Task: estimate the r2SCAN+D3(BJ) result for trigonal HfSnS₄ (space group No. 156).
Answer: atomic volume 22.7 Å³ per atom

Q: What does PET-OMat-S (machine-learned potential) give for trigonal In₃AlGa₂P₆ (space group No. 157) (-2% biaxial strain parallel to (0001))?
A: The atomic volume is 22.9 Å³ per atom.

Experiment gives unstrained LiBGeO4 (I-4) a volume of 9.99 Å³/atom (diffraction).
Q: What does PBEsol give for tetragonal LiBGeO₄ (space group No. 82) (-2.4% biaxial strain parallel to (001))?
A: The atomic volume is 9.8 Å³ per atom.

Q: What does PBEsol give for trigonal ZrTa₂N₃ (space group No. 164)?
A: The atomic volume is 10.9 Å³ per atom.

Q: What does PBEsol give for NaAg3I4 (space group P-43m) (-1.5% biaxial strain in the (001) plane)?
A: The atomic volume is 35.7 Å³ per atom.

Q: What does MACE-MPA-0 (machine-learned potential) give for rhombohedral Pb₅C₄Ge (space group No. 160) (P = 1.5 GPa)?
A: The atomic volume is 20.6 Å³ per atom.

Task: estimate the PBE+U result for trigonal Na₂FeO₂F (space group No. 164).
Answer: atomic volume 11.4 Å³ per atom

Measurements on ScN (Fm-3m) find a volume of 11.39 Å³/atom (diffraction).
Task: estimate the PBE result for h-ScN (space group P63/mmc).
Answer: atomic volume 13.5 Å³ per atom